When hcp platinum is calculated with LDA, the mean atomic volume is 15 Å³/atom. In the lab, Pt (Fm-3m) shows a volume of 15.08 Å³/atom (diffraction).